DFT results

Zr6AlO (space group No. 148), neutral vacant Al site, periodic cell with 32 atoms; LDA; density of electronic states g(E) within roughly 0.4 eV on either side of the Fermi level: 1.036 states/eV per atom
Mg4Sc5Au (space group No. 123), Al substituting for Mg (8-fold site), substitution level 1/16; PET-OMat-S (machine-learned potential); energy of substitution: -1.0 eV
AuAl (space group No. 187); r2SCAN+D4; density of electronic states g(E) within roughly 0.4 eV on either side of the Fermi level: 0.282 states/eV per atom
Ti3Al7 (space group No. 2), neutral vacant Al site (site 1 of 4), 30-site supercell, μ_Al at the Al-rich limit; OFR2 (remark: doubtful: it includes the strain energy of another functional's geometry); formation energy: 1.8 eV
HfV3C4 (space group No. 166); MACE-MPA-0 (machine-learned potential) (remark: without LO-TO splitting); highest-frequency Γ mode without LO–TO splitting: 677 cm^-1
InGa5P3Sb3 (space group No. 1), neutral In self-interstitial, 24 atoms per supercell, pure elements as reference; r2SCAN (remark: doubtful); formation energy: 2.5 eV
LaScPt2Zn (space group I-4m2); HSEsol; calculated energy gap: 0.0 eV
TaWV2S8 (space group Pmm2), neutral Ta-on-V antisite (site 2 of 2), 24-atom cell; vdW-DF2; density of electronic states g(E) within roughly 0.4 eV on either side of the Fermi level: 0.448 states/eV per atom; spin polarisation in the vicinity of the Fermi level: -7.58 %; net spin magnetic moment per cell: 3.322 μB; largest on-site spin moment: 1.140 μB
CsSnSe3(100) (space group No. 2), 17.7 Å thick layer; TM (remark: doubtful: it includes the strain energy of another functional's geometry); surface energy per unit area: 0.2 J m-2
fergusonite LaNbO4 (space group C2/c), P substituting for O (site 2 of 2), 1 in 16; GW (G₀W₀@HSE06) (remark: doubtful); calculated width of the largest electronic gap close to E_F: 2.112 eV; vs lab value: LaNbO4 (C2/c): optical gap = 4.35 eV (from a fit that allows for excitons, at an unstated temperature, by diffuse reflectance, on a powder)
Na2CN2 (space group No. 12); SOGGA; calculated lowest direct band-gap energy E_dir: 3.070 eV
LaGa3(001) (space group No. 12), 20.8 Å thick layer; HSEsol (remark: doubtful: it includes the strain energy of another functional's geometry); surface energy per unit area: 1.1 J m-2
Cs2PbSn2Te4 (space group No. 12); r2SCAN+rVV10; harmonic average of the effective mass of holes over crystal directions: 0.490 mₑ
La2PtN2 (space group I4/mmm), As substituting for N, 1 in 10; HSE06; calculated occupied-unoccupied gap: 0.000 eV
La4H3F9 (space group No. 8); HSE06; E_f: -3.4 eV/atom
KCuS(001) (space group No. 62), 6.2 Å thick layer; HSE06; conduction band minimum below the vacuum level: 1.2 eV
Ir2Co3Ag(11-20) (space group No. 156), 5.3 Å thick layer; r2SCAN; density of electronic states g(E) within roughly 0.2 eV on either side of the Fermi level: 0.809 states/eV per atom; spin polarisation in the vicinity of the Fermi level: -48.80 %; largest on-site spin moment: 2.183 μB
Sn4S3Se2Te3 (space group No. 8), Sb substituting for Sn (next to 3 S, 2 Se and 1 Te), substitution level 1/8; MS-PBEl; density of electronic states g(E) within roughly 0.4 eV on either side of the Fermi level: 0.268 states/eV per atom
VTe2 (space group No. 160), 2D slab, 1L; HSE06+D3(BJ) (remark: doubtful: this k-mesh is coarse for a metal); ionization energy: 5.3 eV
Rh4NiZn(010) (space group No. 12), 11.8 Å thick layer; HSE06; work function φ: 4.2 eV
TiMoAl4, (001)-oriented film, ~12 Å thick ({001} of the parent tetragonal lattice), outermost Ti replaced by Cu; HSE06; calculated energy gap: 0.0 eV
CaLa4N4(001) (space group No. 87), 7.9 Å thick layer; r2SCAN+SOC; work function φ: 2.2 eV
LaAlGe2 (space group No. 164); PBEsol+SOC (remark: doubtful: it includes the strain energy of another functional's geometry); E_f: -0.6 eV/atom
TaGe2 (space group P6222); r2SCAN; mean atomic volume: 16 Å³ per atom; vs lab value: volume = 15.79 Å³/atom (diffraction)